tetragonal GaPt2ScLa [I-4m2, no. 119] by DFT (r2SCAN) => EFG tensor eigenvalue V_zz for Pt 33.8 ×10²¹ V/m², η_Q(Pt) 0.73
tetragonal FeBaAsF [P4/nmm, no. 129] by r2SCAN shifted to the HSE06 gap => ordinary-ray index of refraction at a wavelength of 589 nm 3.53, refractive index n in the crystallographic c direction at λ = 589 nm 2.63
SrInF5 [C2/c], holes by HSE06+SOC => maximum power factor per unit relaxation time (PF/τ) at 300 K 23 ×10¹⁰ W/(m K² s), maximum power factor per unit relaxation time (PF/τ) at 600 K 24 ×10¹⁰ W/(m K² s), maximum power factor per unit relaxation time (PF/τ) at 900 K 22 ×10¹⁰ W/(m K² s)
monoclinic PdBa4P [P2/m, no. 10] by r2SCAN+rVV10 => magnetic moment 0.00 μB/atom
monoclinic NpAuNa2O6 [C2/m, no. 12] by DFT (r2SCAN) => EFG tensor eigenvalue V_zz for Au 13.7 ×10²¹ V/m², η_Q(Au) 0.29
BaAuIn [P-6m2] by DFT (r2SCAN) => EFG tensor eigenvalue V_zz for Au 36.4 ×10²¹ V/m², η_Q(Au) 0.00
hexagonal Ag2P3O9 [P6_3/mcm, no. 193] by hybrid DFT (HSE06) => calculated bandgap energy 0.13 eV
botallackite (tribasic copper chloride), at 300 K by r2SCAN+rVV10 => heat-capacity-weighted mean anharmonic linewidth relative to frequency (%) 2.2
tetragonal Ga4Pt3IrCa2 [P-4m2, no. 115] by DFT (r2SCAN) => Ir quadrupolar coupling constant C_Q (absolute value) 328 MHz, highest-frequency Ir NQR line 164 MHz
tetragonal RhCo2FeN [P4/mmm, no. 123] by r2SCAN+SOC => local orbital moment on Rh for spin quantisation along the a axis 0.095 μ_B
monoclinic lithium orthoniobate [P2/c, no. 13], Nb-site Ti, in the growth that favours it most by r2SCAN with HSE06 band edges (remark: further charges may be stable) => energy of defect formation with the Fermi level at the gap centre -0.05 eV
rhombohedral In4MnAgS8 [R3m, no. 160] by DFT (r2SCAN) => S c-axis RMS displacement at 298 K 0.106 Å, r.m.s. amplitude of thermal vibration of S transverse to the c-axis at T = 298 K 0.108 Å
hexagonal CuCo4La [P-6m2, no. 187] by r2SCAN+SOC => μ_orb of La (spins ∥ c) -0.016 μ_B, local orbital moment on La for spin quantisation along the a axis -0.023 μ_B
tetragonal CdCu2GeTe4 [I-42m, no. 121] by GW (G₀W₀@HSE06) => calculated direct band gap 0.92 eV
monoclinic Cu2P7 [C2/m, no. 12] by r2SCAN+SOC (remark: The undoped crystal's own electrons and holes change the coefficient by 10 μV/K or more up to 10¹⁸ per cm³ at 900 K, and the second set's often at heavier doping and lower temperature too. Those values hang on the gap, and on giving electrons and holes the same relaxation time. r2SCAN usually makes a gap too narrow) => undoped Seebeck coefficient along the best-conducting direction at 600 K 105 μV K⁻¹, Seebeck coeff. (intrinsic, 2nd most conductive direction, 600 K) 11 μV K⁻¹
trigonal IrHgCsF6 [P312, no. 149], 193Ir Mössbauer effect by DFT (r2SCAN) => nuclear quadrupole splitting of Ir -0.70 mm/s, EFG tensor eigenvalue V_zz for Ir -4.56 ×10²¹ V/m², η_Q(Ir) 0.00
tetragonal GaMnCu2Se4 [I-4, no. 82] by r2SCAN+SOC => E_MAE -0.15 meV per magnetic atom
trigonal AlGaCu2O4 [P-3m1, no. 164] by GW (G₀W₀@r2SCAN) => calculated direct band gap 3.85 eV, QP weight at the VBM 0.69, spectral weight of the quasiparticle peak at the CBM 0.76, calculated E_gap with SO coupling 2.90 eV, calculated minimum vertical band gap in the presence of SOC 3.84 eV [observed: CuAl0.5Ga0.5O2 (alloy, R-3m): band gap 2.84 eV (optical absorption)]
tetragonal AuIr2B2 [I4/mmm, no. 139] by DFT (r2SCAN) => EFG tensor eigenvalue V_zz for Ir 9.55 ×10²¹ V/m², η_Q(Ir) 0.00, Ir quadrupolar coupling constant C_Q (absolute value) 188 MHz, highest-frequency Ir NQR line 94.2 MHz, EFG tensor eigenvalue V_zz for Au 11.1 ×10²¹ V/m², η_Q(Au) 0.00
hexagonal PdTiP [P-62m, no. 189] by r2SCAN+SOC => μ_orb of Ti (spins ∥ c) 0.002 μ_B, local orbital moment on Ti for spin quantisation along the a axis 0.002 μ_B
K3NpPu3Te8 [R-3m] by r2SCAN+rVV10 => average Bader charge of K 0.80 e, average Bader charge of Np 1.73 e, average Bader charge of Pu 1.62 e, average Bader charge of Te -1.12 e
SrCa3Si2 [Pmc21] by r2SCAN+SOC (remark: The undoped crystal's own electrons and holes change the coefficient by 10 μV/K or more up to 10¹⁸ per cm³ at 600 K and up to 10¹⁹ at 900 K, and the second set's often at heavier doping and lower temperature too. Those values, of which some even have their sign reversed, hang on the gap, and on giving electrons and holes the same relaxation time. r2SCAN usually makes a gap too narrow. HSE06 gives these bands a gap of 0.81 eV) => Seebeck tensor component S_aa at 300 K without doping -1038 μV K⁻¹, Seebeck tensor component S_bb at 300 K without doping -816 μV K⁻¹
gallium antimonide, Sb-on-Ga antisite defect by DD-RSH-CAM => transition level ε(2+/+) measured from the VBM 0.38 eV, transition level ε(2+/+) measured down from the CBM 0.60 eV, transition level ε(+/0) measured from the VBM 0.67 eV, transition level ε(+/0) measured down from the CBM 0.31 eV
monoclinic PtRh5Hf4 [C2/m, no. 12] by DFT (r2SCAN) => EFG tensor eigenvalue V_zz for Pt -21.6 ×10²¹ V/m², η_Q(Pt) 0.75